DFT results

hafnium silicate (HfSiO$_{4}$) (#65)
functional: WC
remark: doubtful: it includes the strain energy of another functional's geometry
formation enthalpy: -3.01 eV atom⁻¹
experiment: HfSiO4 (I41/amd): formation enthalpy = -2050 kJ/mol (powder, 298 K, drop solution calorimetry)

HfVMoC2 (R3m)
functional: PET-OMAD-S (machine-learned potential)
formation enthalpy: -0.50 eV atom⁻¹

In2TiMoO6 (P4/mmm)
functional: GGA-PBE
formation enthalpy: -1.78 eV atom⁻¹

C$_{7}$Si$_{6}$Zr (#160)
functional: r2SCAN+rVV10
formation enthalpy: -0.25 eV atom⁻¹

gamma-CuTi
functional: SCAN
remark: doubtful: it includes the strain energy of another functional's geometry
formation enthalpy: -0.18 eV atom⁻¹
experiment: formation enthalpy = -19.2 kJ/mol (powder, high-temperature calorimetry)

ordered In$_{0.5}$Sc$_{0.5}$N (#156)
functional: SevenNet-l3i5 (machine-learned potential)
formation enthalpy: -0.82 eV atom⁻¹

tantalum pentoxide (Ta$_{2}$O$_{5}$) (#139)
functional: GGA-PBEsol
formation enthalpy: -2.84 eV atom⁻¹
experiment: Ta2O5 (phase not stated): formation enthalpy = -2099.6 kJ/mol

ordered BiOCl$_{0.75}$Br$_{0.25}$ (#38)
functional: SevenNet-0+D3(BJ) (machine-learned potential)
formation enthalpy: -1.43 eV atom⁻¹

ordered Ca$_{3}$AsCl$_{1.5}$Br$_{1.5}$ (#47)
functional: PET-OMAD-S (machine-learned potential)
formation enthalpy: -1.96 eV atom⁻¹

CrReO$_{6}$ (chromium rhenium oxide) (#99)
functional: GGA-PBEsol
formation enthalpy: -1.58 eV atom⁻¹

As$_{3}$B$_{5}$GaN$_{3}$ (#8)
functional: GGA-PBEsol
formation enthalpy: -0.09 eV atom⁻¹

ordered Al$_{0.25}$Ga$_{0.75}$N (#156)
functional: r²SCAN
formation enthalpy: -0.89 eV atom⁻¹

M'-type yttrium tantalate
functional: LDA
remark: doubtful: it includes the strain energy of another functional's geometry
formation enthalpy: -3.77 eV atom⁻¹
experiment: formation enthalpy = -2067 kJ/mol (M' monoclinic, powder, 298 K, oxide melt solution calorimetry with literature oxide enthalpies)

MgZn$_{2}$O$_{3}$ (magnesium zinc oxide) (#36), ordered, space group Cmc21, 33% unlike pairs
functional: GGA-PBE
formation enthalpy: -1.85 eV atom⁻¹

Sc$_{3}$YGa$_{2}$N$_{6}$ (scandium yttrium gallium nitride) (#8)
functional: MACE-MPA-0 (machine-learned potential)
formation enthalpy: -1.24 eV atom⁻¹

ordered PbS$_{0.875}$Se$_{0.125}$ (#42)
functional: PET-OMAD-S (machine-learned potential)
remark: doubtful: it includes the strain energy of another functional's geometry
formation enthalpy: -0.50 eV atom⁻¹